DFT results

We ran MACE-MPA-0 (machine-learned potential) on Fe3NiB4 in Imm2 (remark: without LO-TO splitting) and found that its highest phonon wavenumber at q = 0 (without LO–TO splitting) is 708 1/cm.

We ran SevenNet-l3i5 (machine-learned potential) on SrCaRu2O6 in P4/mmm, No. 123 and found that its cell volume per atom is 12.4 Å³/atom.

When Mn3CoP4O16 in Pm, No. 6 is calculated with PBE+U, the formation energy is -2.35 eV/atom.

We ran DFT (PBE) on MnGaS2I in P2/m, No. 10 (remark: doubtful: it includes the strain energy of another functional's geometry) and found that its formation energy is -0.42 eV/atom.

When Ba3BPO3 in P63/mmc, No. 194 (-1% (0001) biaxial strain) is calculated with DFT (PBEsol), the energy relative to the unstrained structure is 2.007 meV per atom and the mean in-plane stress σ∥ (positive = tensile) is -1.389 GPa.

We ran DFT (r2SCAN) on BaCaTi2O6 in P4/mmm, No. 123 (-1.6% uniaxial strain parallel to [110]) and found that its average electron effective mass is 0.62 m0.

When a freestanding sheet of MoS2 (biaxial in-plane strain ε = -1.2%) is calculated with DFT-LDA, the calculated E_gap is 1.93 eV.

When Na3PAs2Cl2 in Fmm2, No. 42 is calculated with DFT (PBEsol), the formation energy is -0.70 eV/atom.

When W2MoO9 in P-3m1, No. 164 (+1.2% (11-20) biaxial strain) is calculated with HSE06@PBE, the calculated smallest valence-to-conduction band gap at the same k-point is 2.161 eV.

When TaNb4N5 in Cm, No. 8 is calculated with DFT (PBEsol), the density of electronic states g(E) within roughly 0.2 eV on either side of the Fermi level is 0.101 states/eV per atom.

We ran DFT (PBE) on Ge2ZrTiO6 in P4mm, No. 99 and found that its formation energy is -2.22 eV/atom.

We ran DFT (PBE) on Ti2NbN3 in P-3m1, No. 164 (-1.2% (0001) biaxial strain) and found that its out-of-plane strain normal to (0001) is 1.221 %.

When InAlO3 in R32, No. 155 is calculated with MACE-MPA-0 (machine-learned potential), the cell volume per atom is 10.8 Å³/atom.

When Ta2O5 in Cmmm, No. 65 (-1% uniaxial strain parallel to [010]) is calculated with DFT-LDA, the cell volume per atom is 13.4 Å³/atom. Experimentally, unstrained Ta2O5 (Pmmm) has a volume of 12.73 Å³/atom (diffraction).

We ran revPBE+U+D3(BJ)-ATM on Mg3ZnO4 in Cmmm, No. 65 and found that its total energy with respect to the R-3m structure is -2.24 meV per atom.

When LaMn2Si2 in I4/mmm, No. 139 is calculated with RPBE, the total magnetic moment per atom is 0.76 μ_B/atom. In experiments on it, the net moment is 0.688 μB/atom (give or take 0.08, the ferromagnetic component of a canted order, at 3 K, by neutron diffraction, on a powder).